DFT results

Co2NiCu5 (I4/mmm) / r²SCAN / theoretical energy gap: 0.00 eV
ordered Cd0.5Zn0.5Se (P-4m2) / HSE06 / theoretical energy gap: 1.82 eV; vs experiment: Cd0.5Zn0.5Se (alloy, F-43m): band gap = 2.1 eV (experimental value quoted from Adachi's 2009 compilation)
NaAlS2 (I-4m2) / LDA / theoretical energy gap: 2.16 eV
AgCdAlS3 (Cm) / TASK / theoretical energy gap: 2.41 eV
ZnHgCd4S6 (P3m1), at the lattice parameters of Cd4HgZnSe6 / HSE06 / theoretical energy gap: 1.36 eV
Zr2Mo3Cr (R-3m) / r²SCAN / theoretical energy gap: 0.00 eV
RhPdYMg (F-43m), at the lattice parameters of MgYPdAg / MS2 / theoretical energy gap: 0.00 eV
W5Nb2 (R-3m), biaxial ε_∥ = +1%, (0001) plane / LDA / theoretical energy gap: 0.00 eV
HfCo2Ga (Fm-3m) / HSE06 / theoretical energy gap: 0.00 eV
Hg8S6TeSe (Pm) / HISS+SOC / theoretical energy gap: 0.62 eV
Cu3Ni2Hf (Cmmm) / HSE06 / theoretical energy gap: 0.00 eV
Nb2Ti2C3N (Cmmm) / HSE12s / theoretical energy gap: 0.00 eV
SnSi4Ge2C (Pm) / HSE06 / theoretical energy gap: 0.00 eV
ordered SnS0.5Se1.5 (Pm) / r²SCAN / theoretical energy gap: 1.01 eV
In2NAs (P3m1), biaxial ε_∥ = -1.5%, (10-10) plane / HSE06 / theoretical energy gap: 0.00 eV
full-Heusler Mn2VSi, at 7.5 gigapascals / HSE06 / theoretical energy gap: 0.00 eV
InGaSSe (Cm), -2.25% biaxial strain in the (001) plane / r2SCAN-L / theoretical energy gap: 1.59 eV
CaMgSe2 (R-3m) / HSE06 / theoretical energy gap: 3.38 eV
Zn3NaKO4 (Cm) / GGA-PBEsol / theoretical energy gap: 1.16 eV
1T-PdSe2 (P-3m1), at 1 gigapascals / HSE06+D3(BJ) / theoretical energy gap: 0.00 eV; vs experiment: PdSe2 (Pbca) at ambient pressure: band gap = 0.4 eV (thermal gap)
MgBa3O (Pm-3m), biaxial ε_∥ = -1%, (001) plane / HSE06 / theoretical energy gap: 0.00 eV
As4Se3 (R-3m) / rMS-RPBEl / theoretical energy gap: 0.00 eV
Al3InPSb3 (R3m) / PBEsol+D3(BJ) / theoretical energy gap: 0.33 eV
InCuTe2 (I-42d) / HISS / theoretical energy gap: 1.31 eV; vs experiment: band gap = 0.95 eV (chalcopyrite, 298 K)
GaAl2As2Bi (I-4m2), on the lattice of GaAl2As2Sb / M06 / theoretical energy gap: 1.60 eV
MgAgRbCl4 (I4mm), at the lattice parameters of RbKMgCl4 / OFR2 / theoretical energy gap: 2.72 eV
Nb3Ta2Ti (P4/mmm), uniaxial strain ε = -3% along [110] / r²SCAN / theoretical energy gap: 0.00 eV
GaAs (P4_2/mnm), +3.6% biaxial strain in (001), no Poisson relaxation / r2SCAN+D4 / theoretical energy gap: 0.49 eV; vs experiment: unstrained GaAs (zincblende, F-43m): band gap = 1.42 eV (300 K, spectroscopic ellipsometry)
Zn4MgSeTe4 (Imm2) / HSE06 / theoretical energy gap: 2.27 eV
VZrI6 (P-31m), at 2 gigapascals / HSE06+D3(BJ) (remark: not the ground state) / theoretical energy gap: 1.25 eV
Mo4InC2As (P-6m2) / r²SCAN / theoretical energy gap: 0.00 eV
InGa3P2Sb2 (Pm), -4.5% uniaxial strain along [100] / r2SCAN-L / theoretical energy gap: 0.00 eV